DFT results

According to DFT (PBEsol), O substituting for N (next to 3 Al and 1 In) in In2GaAl3N6 (space group Cm) (1 in 18) has a substitutional energy of -1.40 eV.
At the r2SCAN meta-GGA level, a neutral Ti vacancy in Hf3Ti2Ga3 (space group P6_3/mcm) (32-atom cell) (remark: doubtful: the average over energy may be far from the value at the Fermi level itself, and can even change the other way) shows a mean density of states in a window of roughly ±0.4 eV centred on E_F of 0.819 states/eV per atom.
According to DFT (PBE), the (11-20) surface of InAlAsSb (space group P3m1) (8.5 Å film) has an ionization potential (IP) of 4.79 eV.
According to optB88-vdW, Ge4Si (space group C2/m) has a calculated smallest valence-to-conduction band gap at the same k-point of 0.178 eV. Experiment gives Si0.2Ge0.8 (hexagonal (lonsdaleite, 2H) random alloy, P63/mmc) a band gap of 0.57 eV (nanostructure, 4 K, photoluminescence).
At the DFT (PBE) level, a Te dopant on a Sb site in zinc-blende aluminum antimonide (25% Te) shows a calculated maximum gap around the Fermi energy of 0.908 eV and a calculated E_LUMO − E_HOMO of 0.000 eV. Measurements on undoped AlSb (F-43m) find a band gap of 1.62 eV (300 K).
At the rev-vdW-DF2 level, a neutral Ge-on-As antisite in Ge2As2Te5 (space group P-3m1) (36-atom cell) (remark: doubtful) shows a total spin magnetic moment of the cell of 0.002 μB and a largest on-site spin moment of 0.000 μB.
At the MACE-MPA-0 (machine-learned potential) level, Ta2NbGe3Si3 (space group C2) shows a bulk modulus of 211 GPa.
According to DFT-LDA, an AlB2-type vanadium diboride(11-20) slab (space group P6/mmm) (4.5 Å film) (remark: doubtful: it includes the strain energy of another functional's geometry) has a surface energy γ of 3.97 J/m2.